DFT results

PtAl4Si (P4/mmm) | WC | density of states within about 0.2 eV of the Fermi level 0.275 states/eV per atom
TiNi2In (Fm-3m) | GAM | density of states within about 0.2 eV of the Fermi level 0.917 states/eV per atom | mean Fermi velocity 2.546 10⁵ m/s
InCdSb (P63mc) | HSE06 (remark: doubtful) | density of states within about 0.2 eV of the Fermi level 0.384 states/eV per atom
YRuIn5 (P4/mmm) | PBEsol | density of states within about 0.2 eV of the Fermi level 0.392 states/eV per atom | shear modulus (Hill average) 41.80 GPa | Young's modulus (Hill average) 107.2 GPa | elastic constant C11 142.9 GPa | elastic constant C12 40.36 GPa | elastic constant C13 61.35 GPa
Y2SiS (R-3m) | WC | density of states within about 0.2 eV of the Fermi level 0.320 states/eV per atom | mean Fermi velocity 4.341 10⁵ m/s
ZnSiAs2 (R3m) | PBEsol | density of states within about 0.2 eV of the Fermi level 0.150 states/eV per atom | Drude plasma energy (along c) 1.382 eV | resistivity times mean free path, ρλ (mean over directions) 60.82 10⁻¹⁶ Ω m² | resistivity times mean free path, ρλ (in the basal plane) 50.50 10⁻¹⁶ Ω m² | resistivity times mean free path, ρλ (along c) 102.9 10⁻¹⁶ Ω m² | mean Fermi velocity 4.424 10⁵ m/s
Rb2NaHgF6 (Fm-3m) | r²SCAN+SOC (remark: doubtful: the average over energy may be far from the value at the Fermi level itself, and can even change the other way) | density of states within about 0.2 eV of the Fermi level 0.853 states/eV per atom
Al3Ni2 (Immm), (100) plane strained biaxially by +1% | r²SCAN+rVV10 | density of states within about 0.2 eV of the Fermi level 0.420 states/eV per atom | energy relative to the unstrained cell 2.129 meV/atom | mean in-plane stress, positive in tension 2.552 GPa
Mg2Sc2Ag3 (R-3m) | OFR2 | density of states within about 0.2 eV of the Fermi level 0.534 states/eV per atom
Ag (Fm-3m), +1% uniaxial strain along [110] | TPSS | density of states within about 0.2 eV of the Fermi level 0.268 states/eV per atom | mean Fermi velocity 14.11 10⁵ m/s | Drude plasma energy (mean over directions) 9.098 eV | resistivity times mean free path, ρλ (mean over directions) 8.534 10⁻¹⁶ Ω m²; vs experiment: unstrained Ag (Fm-3m): plasma energy 9.01 eV (Drude fit by eye to infrared optical constants)
LaCu2Zn2 (I4/mmm), (110) plane strained biaxially by +2% | LDA | density of states within about 0.2 eV of the Fermi level 0.638 states/eV per atom
WAlO4 (Cmmm), (001) plane strained biaxially by +1% | r²SCAN+SOC | density of states within about 0.2 eV of the Fermi level 0.171 states/eV per atom
LaCoP (I41md), (001) plane strained biaxially by +1.6% | r2SCAN | density of states within about 0.2 eV of the Fermi level 1.052 states/eV per atom | energy relative to the unstrained cell 5.361 meV/atom | mean in-plane stress, positive in tension 2.706 GPa
ZnPbAsSb (Cc) | r2SCAN | density of states within about 0.2 eV of the Fermi level 0.061 states/eV per atom
NiAl4Pb (P4/mmm) | TM | density of states within about 0.2 eV of the Fermi level 0.449 states/eV per atom
CoB (P63/mmc), same cell size and shape as PtB | HISS | density of states within about 0.2 eV of the Fermi level 0.283 states/eV per atom | spin polarisation near the Fermi level -20.93 % | largest spin moment on one atom 2.063 μB
ZrV4Hf (F-43m) | r²SCAN+rVV10 | density of states within about 0.2 eV of the Fermi level 2.128 states/eV per atom
D1a WNi4, -1% axial strain in the [100] direction | PBEsol | density of states within about 0.2 eV of the Fermi level 0.934 states/eV per atom | energy relative to the unstrained cell 0.728 meV/atom | uniaxial stress, positive in tension -1.967 GPa
Hf2InN (R3m) | r²SCAN-L | density of states within about 0.2 eV of the Fermi level 0.376 states/eV per atom | mean Fermi velocity 4.762 10⁵ m/s
SnSTe (C2/m) | HSE06 | density of states within about 0.2 eV of the Fermi level 0.120 states/eV per atom
Mg2Sc2Ir4B (I4/mmm) | MGGAC | density of states within about 0.2 eV of the Fermi level 0.245 states/eV per atom
A15 Ta3Au (Pm-3n), +1% uniaxial strain along [001], other dimensions held | SCAN+rVV10 | density of states within about 0.2 eV of the Fermi level 1.365 states/eV per atom | energy relative to the unstrained cell 2.021 meV/atom | uniaxial stress, positive in tension 4.169 GPa
NbWB2 (Amm2) | HSE06 | density of states within about 0.2 eV of the Fermi level 0.301 states/eV per atom | mean Fermi velocity 7.173 10⁵ m/s
VSn2S3Se3 (R3), +2.4% biaxial strain in the (0001) plane, other dimensions held | r²SCAN+D3(BJ)-ATM+SOC | density of states within about 0.2 eV of the Fermi level 0.286 states/eV per atom | energy relative to the unstrained cell 12.33 meV/atom | mean in-plane stress, positive in tension 3.352 GPa